First-principles data

Compound, Symmetry, Case, Functional, Result, expt.
Cu₅Mn₄F₁₈, C2, -, r²SCAN, ΔEf -2.3 eV per atom, -
Li5Ga2Al3O10, C2/m, -, evGW0, calculated bandgap energy 8.4 eV, -
Th₇C₃O₂, Immm, -, r²SCAN, cell volume per atom 21 Å³ per atom, -
Li3BaMg, C2, -, r²SCAN, largest local moment 0.12 Bohr magnetons; volume magnetization μ0M 0.04 T; spin polarization ratio at the Fermi energy (absolute value) 7 %, -
NaLaHf₂S₆, C2/m, -, r²SCAN, net magnetization 0.0 μ_B/atom, -
Si₂O₃ClF, P1, -, r2SCAN+rVV10, cell volume per atom 19 Å³ per atom, -
CaLa₃Mn₄O₁₂, Pm, -, r²SCAN, net magnetization 0.8 μ_B/atom, "La0.75Ca0.25MnO3 (alloy, orthorhombic, Pnma): saturation moment per atom 0.626 μB"
LiF (lithium fluoride), Fm-3m, compare: elements, RPBE, volume V from the Hammer–Hansen–Nørskov functional (RPBE) 8.98 Å³ per atom; energy of formation E_f at the RPBE level -2.837 eV per atom, "volume 8.17 Å³/atom (diffraction), formation enthalpy -145.57 kcal/mol (298 K)"